PBEsol gives fluorite-type LaH2 (biaxially strained by +3% in the (001) plane, cell otherwise fixed) (remark: without LO-TO splitting) a highest phonon wavenumber at q = 0 (without LO–TO splitting) of 901 cm-1. PBEsol gives ordered Sc0.5Al0.5N [P3m1] (remark: without LO-TO splitting) a highest phonon wavenumber at q = 0 (without LO–TO splitting) of 745 cm-1. PBEsol gives cubic BN (P = 16 GPa) (remark: without LO-TO splitting) a highest phonon wavenumber at q = 0 (without LO–TO splitting) of 1100 cm-1. In the lab, BN (zinc blende (cubic), F-43m) at ambient pressure shows a highest zone-centre phonon of 1056 cm⁻¹ (Raman scattering). PET-MAD-S 1.6 (machine-learned potential) predicts that hexagonal close-packed Re (remark: without LO-TO splitting) has a highest phonon wavenumber at q = 0 (without LO–TO splitting) of 118 cm-1. PET-OMat-S+D3(BJ) (machine-learned potential) predicts that 2H-SnS2 (P = 3 GPa) (remark: without LO-TO splitting) has a highest phonon wavenumber at q = 0 (without LO–TO splitting) of 337 cm-1. Measurements on SnS2 (P-3m1) at ambient pressure find a highest zone-centre phonon of 339 cm⁻¹ (single crystal, room-temperature far-infrared reflectivity). PBEsol predicts that D022 TaNi3 [I4/mmm] (remark: without LO-TO splitting) has a highest phonon wavenumber at q = 0 (without LO–TO splitting) of 254 cm-1. PBEsol predicts that ordered Hf0.25Zr0.5Ti0.25N [I-4m2] (remark: without LO-TO splitting) has a highest phonon wavenumber at q = 0 (without LO–TO splitting) of 554 cm-1. PET-OMAD-S (machine-learned potential) gives ordered Sc0.5In0.25Al0.25N [R-3m] (remark: without LO-TO splitting) a highest phonon wavenumber at q = 0 (without LO–TO splitting) of 665 cm-1. PBE predicts that KMgCl3 [Pm-3m] (remark: without LO-TO splitting) has a highest phonon wavenumber at q = 0 (without LO–TO splitting) of 262 cm-1. PBE gives B2 IrAl [Pm-3m] (remark: without LO-TO splitting) a highest phonon wavenumber at q = 0 (without LO–TO splitting) of 280 cm-1. PBEsol predicts that tetragonal YC2 (sheared by +0.75% between the [001] and [100] axes) (remark: without LO-TO splitting) has a highest phonon wavenumber at q = 0 (without LO–TO splitting) of 1646 cm-1. PET-OMAD-S (machine-learned potential) predicts that NaCl-type RbI (remark: without LO-TO splitting) has a highest phonon wavenumber at q = 0 (without LO–TO splitting) of 69 cm-1. In experiments on RbI (Fm-3m), the highest zone-centre phonon is 76 cm⁻¹ (film, far-infrared transmission).